Simulation summary

SrFeCoP₂ [I-4m2] by MACE-MPA-0 (machine-learned potential) (remark: without LO-TO splitting) => highest zone-center phonon frequency 351 cm⁻¹
CaPd2P4 [I4/mmm] by HSE (remark: without LO-TO splitting) => highest zone-center phonon frequency 563 cm⁻¹
orthorhombic LaScO₃ [Pnma] by GGA-PBEsol (remark: without LO-TO splitting) => highest zone-center phonon frequency 660 cm⁻¹
Ti2Cr [Cmcm], +2.4% uniaxial strain along [010], other dimensions held by PET-MAD-S 1.6 (machine-learned potential) (remark: without LO-TO splitting) => highest zone-center phonon frequency 264 cm⁻¹
SiCl₃Br [Pmn2₁] by MACE-MPA-0+D3(BJ) (machine-learned potential) (remark: without LO-TO splitting) => highest zone-center phonon frequency 564 cm⁻¹
Sn₆SeTe₅ [C2/m] by PET-OMAD-S (machine-learned potential) (remark: without LO-TO splitting) => highest zone-center phonon frequency 127 cm⁻¹
CdHg₂ZnTe₄ [Pmm2] by r²SCAN (remark: without LO-TO splitting) => highest zone-center phonon frequency 169 cm⁻¹
MgRh₂PtB [P4/mmm] by GGA-PBEsol (remark: without LO-TO splitting) => highest zone-center phonon frequency 640 cm⁻¹
zircon-type BTaO₄ by GGA-PBEsol (remark: without LO-TO splitting) => highest zone-center phonon frequency 987 cm⁻¹
CsBrF₆ [R-3m] by HSE (remark: without LO-TO splitting) => highest zone-center phonon frequency 592 cm⁻¹ [lab value: CsBrF6 (R-3): highest zone-centre phonon 562 cm⁻¹ (powder, Raman)]
HfCo3B [Pm-3m] by HISS (remark: without LO-TO splitting) => highest zone-center phonon frequency 693 cm⁻¹
Ca₂NI [P6₃/mmc], +3% equibiaxial strain in (10-10) by r²SCAN (remark: without LO-TO splitting) => highest zone-center phonon frequency 459 cm⁻¹
In₄AlN₄Sb [R3m] by r²SCAN (remark: without LO-TO splitting) => highest zone-center phonon frequency 732 cm⁻¹
LiBSe₂ [I-42d], under an applied pressure of 4.5 GPa by r²SCAN (remark: without LO-TO splitting) => highest zone-center phonon frequency 641 cm⁻¹
ZnY3N [Pmmm] by GGA-PBEsol (remark: without LO-TO splitting) => highest zone-center phonon frequency 451 cm⁻¹
ordered NbW₀.₅Mo₀.₅ [Fm-3m] by GGA-PBEsol (remark: without LO-TO splitting) => highest zone-center phonon frequency 249 cm⁻¹